Calculated properties

SCAN predicts that tetragonal CdVO3 [P4mm] (fixed PbVO3 cell) has a magnetization M of 0.19 Bohr magnetons per atom. In the lab, CdVO3 (Pnma) shows a net moment of 0.2 μB/atom (roughly, at 2 K, by SQUID magnetometry, on a polycrystal).

SevenNet-l3i5 (machine-learned potential) gives orthorhombic Hf2GeO6 [Immm] (remark: without LO-TO splitting) a highest phonon wavenumber at q = 0 (without LO–TO splitting) of 660 cm^-1.

LDA gives NbPt3 [Pm-3m] (remark: without LO-TO splitting) a highest phonon wavenumber at q = 0 (without LO–TO splitting) of 174 cm^-1.

PBE predicts that orthorhombic KScHf2O6 [Amm2] has an atomic volume of 14.0 A^3/atom.

revTPSS gives orthorhombic Zr3Zn [Pmm2] an electronic DOS in a window of about ±0.2 eV centered on the Fermi energy of 1.015 states/eV per atom.

GW (G₀W₀@PBE) gives monoclinic GaAl3N4 [Pm] a calculated minimum direct band gap of 5.027 eV. In the lab, Al0.75Ga0.25N (alloy, wurtzite, P63mc) shows a band gap of 5.25 eV (film, 300 K, deep-UV photoluminescence).

Stillinger-Weber (force field) predicts that trigonal Zn2SeTe [P3m1] (remark: without LO-TO splitting) has a highest phonon wavenumber at q = 0 (without LO–TO splitting) of 314 cm^-1.

r²SCAN predicts that orthorhombic Sc2AlN3 [Immm] has a transverse elastic wave velocity in the polycrystal of 6.217 km s⁻¹ and a ΘD (elastic) of 936.4 K.